Benchmark for R-phase TiNi (P-3)

Volume: calculated: HSE06 13.36 Å³/atom; MEAM (force field) 13.49 Å³/atom; MACE-MPA-0 (machine-learned potential) 13.6 Å³/atom; PET-OMAD-S (machine-learned potential) 13.07 Å³/atom; PBEsol 13.08 Å³/atom; r2SCAN 13.33 Å³/atom | measured: 13.66 Å³/atom (diffraction)
Lattice constant a: calculated: r2SCAN 7.212 Å | measured: 7.341 Å (diffraction)
Lattice constant c: calculated: r2SCAN 5.329 Å | measured: 5.27 Å (diffraction)